Simulation summary

With HSE06 hybrid DFT, we obtain for MoHf2C3 [P3m1] a V/N of 14.6 Å^3/atom.
Calculations on ClF [P21/c] (at 1.5 GPa) with DFT-LDA yield a V/N of 15.0 Å^3/atom.
With HSE06 hybrid DFT, we obtain for AsBSi2 [No. 122] a V/N of 16.2 Å^3/atom.
Calculations on paramontroseite VO2 [Pnma] (-1% biaxial strain in the (001) plane) with optPBE-vdW yield a V/N of 10.7 Å^3/atom. In the lab, unstrained VO2 (Pnma) shows a volume of 11.21 Å³/atom (diffraction).
With GGA-PBEsol, we obtain for La2Mg2Pd [No. 139] a V/N of 26.3 Å^3/atom.
Calculations on ordered Sr2As0.5P0.5 [No. 63] with r2SCAN+SOC yield a V/N of 32.0 Å^3/atom.
With GFN1-xTB (tight binding), we obtain for Co3Si [No. 194] a V/N of 10.5 Å^3/atom.
Calculations on CuHfSn [No. 216] with PET-OMat-S (machine-learned potential) yield a V/N of 19.8 Å^3/atom.
Calculations on AgCs3MoO8W [No. 156] with HSE06 hybrid DFT yield a V/N of 21.2 Å^3/atom.
With PET-MAD-S 1.6 (machine-learned potential), we obtain for Cu2HgSe2SiTe2 [No. 5] a V/N of 25.2 Å^3/atom.
With optPBE-vdW, we obtain for Sn2TiTe6 [C2/m] a V/N of 31.9 Å^3/atom.
Calculations on In3Ru [No. 136] with PET-OMAD-S+D3(BJ) (machine-learned potential) yield a V/N of 21.3 Å^3/atom.
With N12, we obtain for ZnCd2STe2 [P3m1] a V/N of 29.3 Å^3/atom.
With AM05, we obtain for KNaZrCl6 [I-4] a V/N of 29.6 Å^3/atom.
Calculations on MoSi2Ta [No. 25] with r2SCAN+rVV10 yield a V/N of 15.2 Å^3/atom.
Calculations on Co4Si4TaZr [No. 65] (biaxially strained by +0.8% in the (001) plane) with MS-B86bl yield a V/N of 13.0 Å^3/atom.
With r2SCAN meta-GGA, we obtain for BeCdS4Zn2 [No. 160] (biaxially strained by -1.5% in the (0001) plane) a V/N of 19.2 Å^3/atom.
Calculations on Co3Ni [No. 221] with GGA-PBEsol yield a V/N of 10.4 Å^3/atom.
With HSE06 hybrid DFT, we obtain for ordered In0.75Ga0.25P0.5Sb0.5 [No. 5] a V/N of 28.4 Å^3/atom.
With GGA-PBEsol, we obtain for CaMg2AsSb [P3m1] a V/N of 25.3 Å^3/atom.
Calculations on HfIn3Nb2Ti6 [No. 65] with r2SCAN meta-GGA yield a V/N of 18.7 Å^3/atom.
With GGA-PBEsol, we obtain for Ca2LaO6Ta [No. 148] (biaxially strained by -1.6% in the (0001) plane) a V/N of 14.0 Å^3/atom.
Calculations on SnPtS2Te2 [P3m1] with r2SCAN+rVV10 (remark: doubtful: it relaxed to a cell whose proportions differ from the given one's by over 8%) yield a V/N of 25.4 Å^3/atom.
With r2SCAN+rVV10, we obtain for WPtRh [I4mm] a V/N of 14.7 Å^3/atom.